Crystal & Symmetry & Case & Functional & Remark & Result & expt. \\
\hline
ScInW2O8 & P-3m1 & - & GW (G₀W₀@r2SCAN) & - & computed Eg (direct) 6.750 eV & - \\
BaSr2ZrAl2O9 & P-3m1 & -1% (0001) biaxial strain & r²SCAN & - & unit-cell parameter a 5.519 angstrom; c lattice constant 6.905 angstrom; mass per unit volume 5.486 g/cm3; average distance from each atom to its closest neighbor 2.082 angstrom; shortest Zr nearest-neighbour distance 2.067 angstrom; longest Zr–neighbour distance in the first coordination sphere 2.067 angstrom & - \\
Ge5C3 & I-42m & - & r²SCAN & - & CBM effective mass 0.15 m₀ & - \\
Zr2TiGa & P4/mmm & - & r2SCAN+D3(BJ)-ATM & - & atomic volume 18.8 Å³/atom & - \\
TiFeNiAl & F-43m & +3% (001) biaxial strain & EAM (force field) & - & energy difference ΔE with respect to the unstrained lattice 4.883 meV atom⁻¹; mean in-plane stress σ∥ (positive = tensile) 2.014 GPa & - \\
NbTiGe & P-62m & - & GGA-PBEsol & - & B0 173 GPa & - \\
AgCd2InSe4 & I-42m & - & sX-LDA & - & computed electronic band gap 1.12 eV & - \\
NbNi6Al & P-6m2 & - & LDA & - & atomic volume 11.2 Å³/atom & - \\
GaBP2 & P-4m2 & +1% uniaxial strain parallel to [001] & HSE & - & computed Eg (direct) 1.554 eV & - \\
Ag2CdI4 & I-42m & -2.4% biaxial strain in the (100) plane & GFN1-xTB (tight binding) & - & lowest optical phonon frequency at Γ (imaginary shown as negative) 36.16 1/cm & - \\
PbCd3Se2Te2 & Amm2 & - & r²SCAN & - & lowest optical phonon frequency at Γ (imaginary shown as negative) 20.48 1/cm; mean electronic dielectric constant ε∞ 8.351; n_avg (long-wavelength limit, mean over directions) 2.890 & - \\
LaAgGa6 & P4/mmm & - & HSE & - & atomic volume 20.0 Å³/atom & - \\
hexagonal delafossite YCuO2 & - & - & r²SCAN & - & unit-cell parameter a 3.533 angstrom; c lattice constant 11.33 angstrom; mass per unit volume 5.002 g/cm3; average distance from each atom to its closest neighbor 1.927 angstrom; shortest O nearest-neighbour distance 1.808 angstrom; longest O–neighbour distance in the first coordination sphere 1.808 angstrom & a = 3.522, c = 11.42 Å (powder) \\
Sc3In3Ga2N8 & P2/m & - & r²SCAN & without LO-TO splitting & highest-frequency Γ mode without LO–TO splitting 649 1/cm & - \\
Ti3NbC2 & R-3m & - & GGA-PBEsol & - & ΔEf -0.66 eV/atom & - \\
In2GaP3 & P3m1 & - & LDA & - & atomic volume 23.1 Å³/atom & - \\
AgPN2 & I-42d & pressure: 16 GPa & r²SCAN & - & atomic volume 10.3 Å³/atom & - \\
AlB2-type zirconium diboride & - & -2.4% uniaxial deformation along [1-100], cell otherwise fixed & r²SCAN & - & average distance from each atom to its closest neighbor 2.027 angstrom; shortest Zr nearest-neighbour distance 2.519 angstrom; longest Zr–neighbour distance in the first coordination sphere 2.541 angstrom & - \\
GaAl4As5 & R3m & - & SCAN0 & - & computed Eg (direct) 2.976 eV & - \\
3R-gallium selenide & - & - & SevenNet-l3i5+D3(BJ) (machine-learned potential) & - & atomic volume 24.5 Å³/atom & GaSe (P63/mmc): volume 24.13 Å³/atom (diffraction) \\
Rb2NaInCl6 & Fm-3m & - & HSE & - & mass per unit volume 2.976 g/cm3; average distance from each atom to its closest neighbor 2.779 angstrom; unit-cell parameter a 10.52 angstrom; average distance from the In site to its 6 nearest neighbors 2.516 angstrom & - \\
Cs5H3F2 & C2/m & +2.4% (001) biaxial strain & PET-MAD-S 1.6 (machine-learned potential) & - & atomic volume 30.6 Å³/atom & - \\
Ti3CuZn2 & P4mm & - & PET-OMat-S (machine-learned potential) & - & atomic volume 15.3 Å³/atom & - \\
Zr2N2O & I4/mmm & -0.8% (001) biaxial strain & r²SCAN & - & atomic volume 17.7 Å³/atom & - \\